First-principles data

AgPdI3O9 (space group P-1) by DFT (LDA) => a 7.399 angstrom, b-axis length 7.710 angstrom, c 7.989 angstrom, unit cell angle ∠(b, c) 63.91 deg, unit-cell angle β 77.98 deg, unit cell angle ∠(a, b) 83.30 deg
sulvanite NbCu3Se4 (space group P-43m) by revPBE+D3 => a 5.506 angstrom [experiment: a = 5.655 Å (powder XRD)]
rock-salt ScN (space group Fm-3m) by revPBE+D3 => a 4.457 angstrom [experiment: a = 4.502 Å (rocksalt)]
B2 TiCo (space group Pm-3m) by r2SCANh => a 3.004 angstrom [experiment: a = 2.994 Å (cubic)]
matlockite-type PbBrF by r2SCANh => a 4.173 angstrom, c 7.733 angstrom [experiment: a = 4.19, c = 7.61 Å (E0_1 type)]
A15 AuZr3 (space group Pm-3n) by B3LYP => a 5.565 angstrom [experiment: a = 5.482 Å (A15)]
Heusler GaNbNi2 by vdW-DF3-opt2 => a 5.951 angstrom [experiment: a = 5.958 Å (Cu2MnAl type)]
Pb3(B3O7)(NO3) (space group Pnma) by rev-vdW-DF2 => a 10.399 angstrom, b-axis length 8.066 angstrom, c 11.108 angstrom [experiment: a = 10.348, b = 7.891, c = 11.212 Å (293 K, diffraction, on the paper's own axes)]
tetragonal BiOI (space group P4/nmm) by revPBE+D3 => a 3.999 angstrom, c 8.955 angstrom [experiment: a = 3.984, c = 9.128 Å (tetragonal)]
zinc-blende ZnS (space group F-43m) by BEEF-vdW => a 5.472 angstrom [experiment: a = 5.41 Å (quoted from Landolt-Börnstein)]
Ag8SiS6 (space group Pna21) by optB86b-vdW (remark: it relaxed far from the starting structure) => a 15.010 angstrom, b-axis length 7.407 angstrom, c 10.516 angstrom [experiment: a = 15.058, b = 7.436, c = 10.541 Å (298 K, powder XRD, on the paper's own axes)]
orthorhombic perovskite ScNdO3 by rVV10 => a 5.853 angstrom, b-axis length 8.087 angstrom, c 5.627 angstrom [experiment: a = 5.776, b = 8.003, c = 5.576 Å (orthorhombic perovskite, Pnma setting, powder X-ray diffraction, on the paper's own axes)]